Task: estimate the r2SCAN+D4 result for trigonal Al₂Ti₃S₆Cl₆ (P3̄1m, no. 162).
Answer: V/N 21.1 Å3/atom

Task: estimate the DFT-r2SCAN result for hexagonal SrPd₅ (P6/mmm, no. 191).
Answer: electron-phonon resistivity at 300 K 20.6 μΩ·cm

Q: What does DFT-r2SCAN give for Mg2PdH2 (I4/mmm)?
A: The total magnetic moment per atom is 0.00 Bohr magnetons per atom.

Task: estimate the r2SCAN, averaged at 300 K result for orthorhombic WMoSe₄ (Pmma, no. 51).
Answer: average effective mass of holes 1.02 m0

Experiment gives Na2BeSiO4 (Pca21) a volume of 10.51 Å³/atom (diffraction).
Q: What does DFT-HSE06 give for tetragonal Na₂BeSiO₄ (I4̄, no. 82)?
A: The V/N is 10.6 Å3/atom.

When FeO(OH) (α (goethite), Pnma) is measured, the ordered moment is 4 μB (for Fe). When FeO(OH) (α, goethite, Pnma) is measured, the saturation magnetisation is 0.0025 T (298 K, approximate, weak ferromagnetism of antiferromagnet).
Task: estimate the r2SCAN+rVV10 result for rhombohedral FeO(OH) (iron oxyhydroxide) (R3m, no. 160).
Answer: maximum local moment m_max 3.83 Bohr magnetons, μ_0M 0.00 T and energetic preference for ferromagnetism over the lowest-lying alternative ordering -86 meV per magnetic atom

Q: What does r2SCAN+rVV10 give for tetragonal Th₂Pd₂P (I4/mmm, no. 139)?
A: The V/N is 22.6 Å3/atom.

Task: estimate the DFT-r2SCAN result for hexagonal LiSnP (P6₃mc, no. 186).
Answer: static dielectric constant κ 20.5

Task: estimate the DFT-r2SCAN result for K2SrCu (R-3m).
Answer: r2SCAN square-wire resistivity ρ (w = 8 nm, T = 300 K) 25.3 μΩ·cm

Task: estimate the DFT-r2SCAN result for Li2BeC (P3m1).
Answer: V/N 10.3 Å3/atom

Q: What does a calculation of effective masses (r2SCAN on HSE06+D3's structure, without spin-orbit coupling) give for K2PdBr6 (Fm-3m)?
A: The average effective mass of holes is 1.28 m0, the electron DOS mass is 0.83 m0, the lightest principal electron mass is 0.42 m0, the maximum directional electron effective mass is 0.42 m0, the CB to CB+1 separation ΔE at the CBM k-point is 1.33 eV and the m*_DOS,h is 5.26 m0.

Task: estimate the DFT-r2SCAN result for Pb2IF3 (P4/nmm).
Answer: optical dielectric constant 4.54

Q: What does r2SCAN+rVV10 give for Tl2ZnBr4 (Pnma)?
A: The E_form is -0.99 eV atom⁻¹.

Q: What does DFT-r2SCAN give for cubic Ba₂FeTaO₆ (barium iron tantalate) (Fm3̄m, no. 225)?
A: The electron DOS mass is 7.54 m0, the lightest principal electron mass is 3.19 m0, the maximum directional electron effective mass is 3.19 m0, the CB to CB+1 separation ΔE at the CBM k-point is 0.02 eV, the m*_DOS,h is 2.61 m0 and the m_h* along the lightest direction is 1.07 m0.

Q: What does DFT-r2SCAN give for cubic YIrTe (F4̄3m, no. 216)?
A: The ρ is 9.75 g/cm³, the energy relative to competing phases is 225 meV per atom, the atomisation energy per atom is 5.51 eV atom⁻¹ and the density of states at the Fermi level is 0.01 per eV per atom.

Task: estimate the PBEsol, quasi-harmonic to first order result for tetragonal YPd₂Ge₂ (I4/mmm, no. 139).
Answer: PBEsol coefficient of linear thermal expansion (CLTE) at room temperature, averaged over the three axes 12.5 ppm/K, mean linear CTE (300–1000 K, PBEsol) 12.9 ppm/K, Grüneisen γ (PBEsol, 300 K) 2.02 and thermal pressure coefficient αK_T at room temperature (PBEsol) 4.54 MPa/K

Q: What does DFT-HSE06 give for Mg6SbPN2 (P4/mmm)?
A: The V/N is 15.3 Å3/atom.

Q: What does DFT-r2SCAN give for orthorhombic LiGaTiO₄ (Imma, no. 74)?
A: The E_form is -2.65 eV atom⁻¹.

Q: What does DFT-r2SCAN give for hexagonal CaPdCd (P6̄2m, no. 189)?
A: The electron-phonon resistivity at 300 K is 11.1 μΩ·cm.

Q: What does DFT-HSE06 give for orthorhombic Na₃Ca₂TaO₆ (Fddd, no. 70)?
A: The calculated minimum direct energy gap is 5.98 eV and the calculated energy gap including spin-orbit interaction is 5.92 eV.

Task: estimate the r2SCAN+D4 result for monoclinic HgSb₂S₄ (C2/m, no. 12).
Answer: smallest separation ΔE_min to the next band for near-edge hole states 0.26 eV, m_h* along the lightest direction 0.34 m0, largest principal effective mass of holes 2.73 m0, energy separation to the next band at the valence band maximum 0.44 eV, in-plane electron effective mass anisotropy ratio (max/min) 1.9 and lightest in-plane electron effective mass 0.43 m0

Task: estimate the DFT-HSE06 result for hexagonal LiSr₂AgAs₂ (P6̄m2, no. 187).
Answer: calculated minimum direct energy gap 1.01 eV

Task: estimate the r2SCAN, from the optical spectrum result for tetragonal CdIn₂ (I4/mmm, no. 139) (wavelength: 4000, thickness: 10).
Answer: plasma frequency of the Drude term 10.20 eV

Q: What does DFT-r2SCAN give for hexagonal NiPdAs (P6̄2m, no. 189)?
A: The mean imaginary relative permittivity ε″ due to interband transitions in the 800–2500 nm range is 26.3, the spectrally averaged (700–1350 nm) volume-normalised absorption of a small nanosphere in water is 6.1 μm² per μm³ and the spectrally averaged (400–700 nm) volume-normalised absorption of a small nanosphere in water is 17.1 μm² per μm³.

Q: What does DFT-HSE06 give for spinel sodium tungstate?
A: The calculated minimum direct energy gap is 6.82 eV.

Task: estimate the DFT-r2SCAN result for Na2Li(NO3)3 (Cc).
Answer: ρ 2.33 g/cm³, energy relative to competing phases 8 meV per atom and atomisation energy per atom 3.91 eV atom⁻¹

Task: estimate the derived from perturbation theory for the dielectric response (r2SCAN) result for trigonal TiP₂O₆F₂ (P3̄m1, no. 164).
Answer: in-plane optical anisotropy Δn 0.000

Task: estimate the DFT-r2SCAN result for rhombohedral Tl₂Sr(SeO₄)₂ (R3̄m, no. 166).
Answer: calculated minimum direct energy gap 4.53 eV

Q: What does DFT-r2SCAN give for tetragonal LaRhIn₅ (P4/mmm, no. 123)?
A: The ρ_el-ph (T = 300 K, lowest-resistivity direction) is 12.13 μΩ·cm.

Q: What does DFT-r2SCAN give for tetragonal W(PO₄)N (P4mm, no. 99)?
A: The E_form is -1.89 eV atom⁻¹.

Task: estimate the r2SCAN, at 300 K with vibrations result for tetragonal MgTcP (P4/nmm, no. 129).
Answer: phonon-corrected volume V at room temperature from the r2SCAN meta-GGA 16.29 Å3/atom

Q: What does r2SCAN+U give for cubic LiGa₂CrF₆ (Fm3̄m, no. 225) (remark: the magnetic order is undecided)?
A: The total magnetic moment per atom is 0.00 Bohr magnetons per atom.